First-principles data

We ran PW91 on a (001)-oriented surface of B1 scandium mononitride (6.7 Å film) (remark: doubtful: the gap is so narrow that the bands may be crossed or inverted) and found that its computed lowest direct bandgap is 0.119 eV. In the lab, bulk ScN (rock-salt, Fm-3m) shows a smallest direct gap of 2.1 eV. When a (11-20) film of strontium nitride fluoride (Sr₂NF) (about 8 Å thick ({110} on the underlying cubic axes)) is calculated with PBE, the computed bandgap is 0.6 eV. We ran PBE on a sheet of magnesium aluminum hydride (MgAl₂H₈) and found that its E_vac − E_VBM is 7.7 eV. We ran PBEsol on a (110)-oriented surface of gallium(III) arsenide (GaAs) (8.0 Å film) and found that its E_vac − E_VBM is 5.0 eV. When it is measured, the ionisation energy is 5.5 eV (zinc blende, single crystal, (110) face, cleaved in UHV). We ran SevenNet-l3i5 (machine-learned potential) on orthorhombic beta-lithium aluminum oxide and found that its volume per atom is 10 Å^3/atom. Experimentally, LiAlO2 (P41212) has a volume of 10.43 Å³/atom (345 K, diffraction). We ran PBEsol on CrFeCoZn (F4̄3m, #216) (remark: without LO-TO splitting) and found that its highest phonon wavenumber at q = 0 (without LO–TO splitting) is 274 cm^-1. When the (11-20) surface of InAlO3 (R3m) (8.2 Å film) is calculated with HSEsol, the computed lowest direct bandgap is 2.872 eV. When the neutral K self-interstitial (Kᵢ) in K₄PtNiH₄ (P4/mmm, #123) (30-atom cell, from the pure elements) is calculated with PBE (remark: doubtful: it includes the strain energy of another functional's geometry), the defect formation energy is 2.2 eV. We ran PBE on the (11-20) surface of InGaAsSb (R3m) (6.6 Å film) and found that its E_vac − E_VBM is 4.8 eV. We ran PBEsol+U on a sheet of HfSTe (under +2% of biaxial strain in its plane) (remark: doubtful) and found that its E_vac − E_VBM is 4.9 eV. We ran PBE on a (112̄0)-oriented surface of CuPt-ordered InGaSb₂ (6.8 Å film) and found that its E_vac − E_VBM is 4.6 eV. We ran SevenNet-0 (machine-learned potential) on a neutral S vacancy in a sheet of NbS2 (36-atom cell, S-rich) and found that its defect formation energy is 2.1 eV. We ran EAM (force field) on a (100)-oriented surface of Fe₂Ni₃ (C2/m, #12) (7.1 Å film) and found that its surface formation energy is 1.7 J/m2. When GaVC₂ (P6₃mc, #186) is calculated with PBEsol, the C13 is 116.3 GPa, the C33 is 210.8 GPa, the C44 is 46.99 GPa, the isotropic Poisson ratio (VRH) is 0.351, the longitudinal wave speed cL in a polycrystal is 7.036 km/s and the transverse sound velocity vt of the polycrystalline aggregate is 3.367 km/s. When a sheet of AlGa5Se6 is calculated with HSE06@PBE, the computed widest gap in the density of states around EF is 2.701 eV and the computed gap between the highest occupied and lowest unoccupied levels is 2.701 eV. When a Pb atom occupying an Al lattice site (Pb_Al) (next to 4 Al, 5 Ta and 3 Ti) in TiTaAl₂ (C2/m, #12) (1 in 18) is calculated with LDA, the density of states within about 0.4 eV of the Fermi energy is 0.586 states/eV per atom.